{"formula": "L12 TaIr3", "sg": "Pm-3m", "observed": "volume 14.67 Å³/atom (diffraction)", "xc": "DFT (r2SCAN)", "cell volume per atom [A^3/atom]": 14.8}
{"formula": "orthorhombic Zr6AlGaSe2", "sg": "Amm2", "xc": "DFT (r2SCAN)", "density of states within about 0.4 eV of the Fermi energy [states/eV per atom]": 0.583, "Hill shear modulus [GPa]": 52.62, "VRH-averaged elastic modulus E [GPa]": 136.5, "Zr3AlSe–Zr3GaSe mixing energy (Cmcm endmembers as reference) [meV per atom]": 0.800, "Voigt-Reuss-Hill Poisson ratio ν_VRH": 0.297, "polycrystalline longitudinal elastic wave velocity v_l [km s⁻¹]": 5.405}